Calculated properties

As measured, SiO2 (α-quartz) has a bulk modulus of 37.8 GPa (298 K, adiabatic, isotropic average). When SiO2 [I-42d] is calculated with r2SCAN, the bulk elastic modulus is 201 GPa. When Mg2InPSe2 [No. 156] is calculated with r²SCAN+rVV10, the bulk elastic modulus is 57 GPa. When Bi3Rh3O11 [No. 201] is calculated with PBEsol, the bulk elastic modulus is 154 GPa. We ran r²SCAN+U on SrCoTi2O6 [Pmn21] and found that its bulk elastic modulus is 163 GPa. We ran r2SCAN on Nb6InSn [Pm-3] and found that its bulk elastic modulus is 166 GPa. When Hf4AlC2 [No. 63] is calculated with r2SCAN, the bulk elastic modulus is 168 GPa. When MgSn6O12 [No. 148] is calculated with r2SCAN, the bulk elastic modulus is 125 GPa. When TlBaAg2Cu2Se4 [No. 35] is calculated with r2SCAN, the bulk elastic modulus is 47 GPa. When Hf3Se4 [No. 176] is calculated with r2SCAN, the bulk elastic modulus is 68 GPa. We ran r2SCAN on cadmium metagermanate perovskite [No. 62] and found that its bulk elastic modulus is 216 GPa. We ran PBEsol on NbV3O [P4/mmm] and found that its bulk elastic modulus is 235 GPa. We ran r2SCAN on Y5SbTe4 [No. 139] and found that its bulk elastic modulus is 65 GPa. When WSiO4 [No. 9] is calculated with r²SCAN+U, the bulk elastic modulus is 218 GPa. When Mo2SiSe2S4 [P-3m1] is calculated with r²SCAN+rVV10, the bulk elastic modulus is 51 GPa. When CaP3NOF18 [No. 1] is calculated with r²SCAN+rVV10, the bulk elastic modulus is 15 GPa. Measurements on AlN (wurtzite, P63mc) find a bulk modulus of 210.4 GPa (derived from measured elastic constants). When zinc-blende aluminum nitride is calculated with r2SCAN, the bulk elastic modulus is 210 GPa. When Li2TiO3 (lithium metatitanate) [No. 44] is calculated with r²SCAN+U, the bulk elastic modulus is 117 GPa. When Ni5SbAs [No. 123] is calculated with r2SCAN, the bulk elastic modulus is 179 GPa. We ran r2SCAN on CaSc2O4 (calcium scandate) [No. 227] and found that its bulk elastic modulus is 145 GPa. When TaBeB [No. 119] is calculated with r2SCAN, the bulk elastic modulus is 254 GPa. We ran r²SCAN+rVV10 on Cu4Mn13Al11Te32 [P3m1] and found that its bulk elastic modulus is 38 GPa. We ran r²SCAN+U on Cr2Ti3GeO11 [No. 2] and found that its bulk elastic modulus is 210 GPa. When AgInS2 (chalcopyrite, I-42d) is measured, the bulk modulus is 54.1 GPa. When AgInS2 (silver indium sulfide) [No. 166] is calculated with r2SCAN, the bulk elastic modulus is 76 GPa. We ran r2SCAN on MgPd2Sn [Fm-3m] and found that its bulk elastic modulus is 127 GPa. Experiment gives LiCrO2 (R-3m) a bulk modulus of 161 GPa (powder, 300 K, synchrotron X-ray diffraction in a diamond anvil cell with neon). We ran r²SCAN+rVV10 on LiCrO2 (lithium chromium oxide) [No. 62] and found that its bulk elastic modulus is 172 GPa. We ran r²SCAN+rVV10 on NaC4 [No. 166] and found that its bulk elastic modulus is 71 GPa. When TlAgS2 [I-42d] is calculated with r²SCAN+rVV10, the bulk elastic modulus is 57 GPa. We ran r2SCAN on HfMnCo4Al2 [No. 123] and found that its bulk elastic modulus is 186 GPa. When La3BiThSbHO3 [No. 25] is calculated with r2SCAN, the bulk elastic modulus is 84 GPa. We ran r2SCAN on Co3P (tricobalt phosphide) [No. 129] and found that its bulk elastic modulus is 219 GPa. When MnSiP5 [No. 8] is calculated with r2SCAN, the bulk elastic modulus is 134 GPa. When NaPb2Zn2V3O12 [I41/acd] is calculated with r²SCAN+U, the bulk elastic modulus is 105 GPa.